Calculated properties

Pd8Se in I4/mmm by r2SCAN (remark: with most of the surface rearranged) -> Wulff shape elongation 1.01, mean specific surface energy of the Wulff polyhedron 1.16 J/m², E_f of a 5 nm nanoparticle 0.115 eV/atom, sphericity of the equilibrium crystal shape 0.96
Cs16IF15 in Fm-3m, no. 225 by r2SCAN -> formation energy per atom -2.68 eV/atom
Zr2TiO6 in P4_2/mnm, no. 136, In_Ti center by the study of a defect (r²SCAN, against HSE06's band edges, with one trapped carrier's self-interaction removed) -> defect formation enthalpy at mid-gap EF under the growth conditions most favourable to the defect 0.34 eV
zirconium(IV) fluoride (ZrF4) in P2_1/c, no. 14 by r2SCAN -> formation energy per atom -4.04 eV/atom; vs experiment: ZrF4 (monoclinic, C2/c): formation enthalpy = -1911.3 kJ/mol (298 K)
CuAl(SO4)2 in C2/m, (001) surface by r2SCAN -> specific surface energy 0.43 J/m²
Ti5Si4 in Pnma, no. 62 by r2SCAN -> shear modulus of elasticity 102 GPa, elastic modulus 249 GPa; vs experiment: Ti5Si4 (P41212): Young's modulus = 241 GPa (polycrystal, nanoindentation at 50 mN)
Pd2Ag2Al(1 0 7) surface in I4/mmm, no. 139 by PBEsol -> workfunction 4.68 eV
LaMg6Ge2 in C2/m by r2SCAN -> shear modulus of elasticity 32 GPa, elastic modulus 79 GPa
Sr3AlO4F in I4/mcm, site: Sr2 by an estimate of Ce³⁺'s light (PBEsol ΔSCF and a learned potential's force constants, scaled to measurement) -> predicted energy of the 5d–4f luminescence of Ce³⁺ 3.13 eV
CuInGeS4(1 0 0) surface in I-4, no. 82 by r2SCAN -> specific surface energy 0.47 J/m²
Cu3Ge in Pm-3m by r2SCAN -> average volume per atom 12.4 Å3/atom
ordered Mg0.5Cd0.5O in I-42d, no. 122, Va_O× center by r2SCAN -> net moment change per monovacancy (ΔM_vac) 0.00 μ_B
ordered Mg0.5Cd0.5Se in Pna2_1, no. 33 by r²SCAN+rVV10 -> formation energy per atom -1.09 eV/atom
Zr2IrGa8(1 1 2) surface in P4/mmm, no. 123 by r2SCAN -> workfunction 4.37 eV
cobalt diphosphide (CoP2) in P2_1/c, no. 14 by r²SCAN+rVV10 -> theoretical density 5.21 g/cm3, E_hull (compound itself excluded from the hull) -15 meV atom⁻¹, crystal binding energy relative to isolated atoms 4.57 eV/atom; vs experiment: density = 5.08 g/cm³ (monoclinic, 300 K)
cubic double perovskite barium zinc tungstate by G0W0 from r²SCAN -> theoretical minimum direct gap minus fundamental gap from G0W0, excluding exciton binding 0.06 eV